Task: estimate the DFT-HSE06 result for Na8Ba4Mg3Zn(PO4)8 [P-1].
Answer: theoretical band-gap energy 7.0 eV

Task: estimate the DFT-HSE06 result for bismuth sesquioxide [Fd-3m] (NSP calculation).
Answer: enthalpy of formation -1.1 eV per atom
Experiment gives Bi2O3 (P21/c) a formation enthalpy of -1.196 eV/atom (298 K).

Q: What does DFT-r2SCAN give for the (11-20) face of Al3Si2C2N3 [R3m]?
A: The surface formation energy is 2.7 J/m2.

Task: estimate the r2SCAN+rVV10 result for BiRhS [P213].
Answer: average volume per atom 19 Å3/atom

Task: estimate the DFT-r2SCAN result for Sc2TiTa2Si4 [Pnma].
Answer: net spin moment 0.0 μB/atom

Task: estimate the DFT-r2SCAN result for millerite (nickel sulphide).
Answer: average volume per atom 14 Å3/atom
Experiment gives NiS (R3m) a volume of 13.96 Å³/atom (diffraction).

Task: estimate the DFT-HSE06 result for KAlOS [Cmce].
Answer: theoretical band-gap energy 4.5 eV

Task: estimate the HSE06+D3 result for RhAs11S12Br12 [P1].
Answer: theoretical band-gap energy 2.2 eV

Q: What does DFT-HSE06 give for Na3Ge3TaSi2O14 [P1]?
A: The theoretical lowest direct bandgap is 4.93 eV and the theoretical E_g^SOC is 4.91 eV.

Task: estimate the r2SCAN+rVV10 result for ordered MgW0.5Mo2.5S4 [P1].
Answer: net spin moment 0.0 μB/atom

Q: What does DFT-r2SCAN give for the (012) face of La2AlIrO6 [P21/c] (remark: may be polar)?
A: The surface formation energy is 1.7 J/m2.

Task: estimate the DFT-r2SCAN result for CoReN2 [P-6].
Answer: net spin moment 0.0 μB/atom

Task: estimate the r2SCAN+U+rVV10 result for orthorhombic copper metagermanate [Pmma].
Answer: ρ_calc 5.26 g/cc
Experimentally, CuGeO3 (Pmma) has a density of 5.11 g/cm³.

Q: What does DFT-r2SCAN give for CaRuGe [P4/nmm]?
A: The enthalpy of formation is -0.6 eV per atom.

Q: What does r2SCAN+D4 give for ZrSb3 [Pmc21]?
A: The average volume per atom is 26 Å3/atom.

Q: What does DFT-r2SCAN give for Ti2ReCoNiGa [P3m1]?
A: The theoretical band-gap energy is 0.0 eV.